crystal	symmetry	system	theory	remark	result	observed
Mn6Co6Ga3Ge (11-20)	R-3m, rhombohedral	-	RPBE	-	adsorption energy of H by RPBE -0.72 eV; adsorption energy of S by RPBE -2.372 eV; adsorption energy of H less that of S by RPBE 1.65 eV	-
NaCaSc3Te6	C2	-	r²SCAN+rVV10	-	density 4.82 g/cm³; cohesive energy 4.33 eV/atom	-
LiCuSe2	P2_1/c, monoclinic	-	r²SCAN+rVV10	-	energy of formation -0.55 eV per atom	-
Sc2SbS	R-3m, rhombohedral	ion: S, by: vacancy, directions: 1	r²SCAN+rVV10 (on a learned potential's structures, which DFT didn't relax again where its forces were small, with any size correction from that potential's own relaxations)	-	migration barrier for S by vacancies along the easiest path 2.95 eV	-
BaSeO3	P2_1/m, monoclinic	-	optB86b-vdW	-	volume 17.3 Å³ per atom	-
Li5Mn6O12	P1, triclinic	-	r²SCAN+U	-	largest atomic moment 3.30 μB; magnetisation 0.00 T; lead of parallel spins over the best other order -42 meV per magnetic atom	-
Ti8O2N3	C2/m, monoclinic	-	DFT (r2SCAN)	-	energy of formation -1.80 eV per atom	-
Gd2RuCd	P4/mmm	-	DFT (r2SCAN)	-	density 9.36 g/cm³; energy above competing phases -29 meV/atom; cohesive energy 4.19 eV/atom; states at Fermi level 0.68 per eV per atom	-
Ba2GeAs2	P2_1/c, monoclinic	-	r²SCAN+rVV10	-	energy of the cheapest swap of two unlike atoms 1.32 eV	-
Zn2GeSe4	I-42m, tetragonal	-	G0W0@r²SCAN (with r²SCAN's spin-orbit coupling added)	-	computed least direct gap by G0W0 with spin-orbit coupling 2.78 eV; computed excess of the least direct gap over the band gap by G0W0 with spin-orbit coupling 0.00 eV	-
In6SnBr8 (01-12)	R-3, rhombohedral	-	r²SCAN+rVV10	-	surface energy 0.19 J/m²	-
CdAlSbS	R3m	Si on Al's site	a hydrogen-like model (on r²SCAN+rVV10's band mass)	a hydrogen-like estimate	defect's donor level, below the conduction-band bottom 0.02 eV; defect's deepest level, from the nearer band edge 0.02 eV	-
Ce2ZrO6	P-3m1, trigonal	-	the study of doping limits (r²SCAN, against HSE06's band edges)	-	p-type doping limit above the valence-band top 2.61 eV	-
ScHf3S6	C2/m	(001) surface	r²SCAN+rVV10	-	surface energy 0.74 J/m²	-
TiMo2Si6	C222, orthorhombic	-	DFT (r2SCAN)	-	volume 13.5 Å³ per atom	-
Sr24Hf3SiO32	Pm-3m, cubic	-	DFT (r2SCAN)	-	bulk modulus 96 GPa	-
Li3Sc5S8	R-3m, rhombohedral	-	DFT (r2SCAN)	-	computed band gap 0.00 eV	-
Sc5O7	C2/m	(311) surface	r²SCAN+rVV10	-	work function 1.51 eV	-
Hf4GeC2	Cmcm	-	r²SCAN+rVV10	-	net moment 0.00 μB per atom	-
La8GaAl7O24 (11-20)	R-3, rhombohedral	against: InP	band alignment (HSE06, as a correction to r²SCAN)	about 1.0 eV more on a face of like energy	barrier for electrons from InP by HSE06 2.30 eV	-
Ca2BeP2 (001)	Cmc2_1, orthorhombic	-	DFT (r2SCAN)	may be polar	surface energy 0.94 J/m²	-
Ta6Al7	R-3m, rhombohedral	point defect He_i	DFT (r2SCAN)	-	binding energy of one added He atom -3.87 eV; volume that one added He atom takes up 9.6 Å³; change of the cell's net moment with one He atom added 0.00 μB	-
ordered Bi2Te1.5S1.5	R-3m, rhombohedral	-	r²SCAN+rVV10	-	volume 30.3 Å³ per atom	-
Ag16Be7Ge8VS32	I-4	-	r²SCANh	-	volume 20.0 Å³ per atom	-
NaLi15Ta16O48 (01-1)	P-1, triclinic	-	DFT (r2SCAN)	perhaps lowered by a distortion	surface energy 1.01 J/m²	-
Mn2FeSi (110)	F-43m, cubic	-	PET-MAD, on structures that it relaxed and DFT didn't	on (110), with the saddle 0.76 eV below the gas	barrier to splitting gaseous N2 by a learned potential, which relaxed the structures 0.00 eV	-
CaIrIn (101)	Pnma, orthorhombic	-	the study of adsorption in HSE06 (starting from r²SCAN's structures)	-	adsorption energy of O by HSE06 -0.46 eV	-
Ca2In2O5 (001)	Pnma, orthorhombic	-	DFT (r2SCAN)	-	surface energy 1.13 J/m²	-
HgBeS2	I-42d	-	r²SCAN+rVV10	-	bulk modulus 79 GPa	-
Li2In2SiSe6	Cc, monoclinic	-	r²SCAN+rVV10	-	net moment 0.00 μB per atom	-
ThGe	Pnma	-	DFT (r2SCAN)	-	volume 25.9 Å³ per atom	ThGe (Fm-3m): volume 27.45 Å³/atom (diffraction)
LiNbO3-type ZnSnO3	R3c	interstitial Mg	the study of a defect (r²SCAN, against HSE06's band edges)	-	defect's formation energy in mid-gap, under the growth that favours it -0.76 eV; interstitial's formation energy in mid-gap, from its element -3.99 eV	-